Compound, Symmetry, Method, Result, experiment
Ga3AlCaO7, P1, DFT-HSE06, computed Eg 4.79 eV, -
SiPt, Pm-3m, WC, computed Eg 0.00 eV, "SiPt (phase not stated): band gap = 0 eV (metallic, no gap)"
PbZn3Te4, P-43m, BLYP, V/N 36.6 Å³/atom, -
Zr3HfP2, I4mm, DFT-PBEsol, lowest optical phonon frequency at Γ (imaginary shown as negative) 99.76 cm-1; phonon-induced electrical resistivity parallel to the basal plane at room temperature 27.38 μΩ cm; phonon resistivity ρph parallel to c at room temperature 51.37 μΩ cm; λe-ph 0.541; mean free path of electrons at room temperature 4.804 nm, -
Pt2CuZn, I4/mmm, PET-OMAD-S (machine-learned potential), lowest optical phonon frequency at Γ (imaginary shown as negative) 100.7 cm-1, -
Sr2SnS4, P21/m, DFT-r2SCAN, V/N 27.3 Å³/atom, Sr2SnS4 (Ama2): volume = 26.61 Å³/atom (diffraction)
ZrY2C2N, C2/m, DFT-HSE06, V/N 14.5 Å³/atom, -
CuRuTi4, P4/mmm, PET-OMat-S (machine-learned potential), bulk modulus B0 134 GPa, -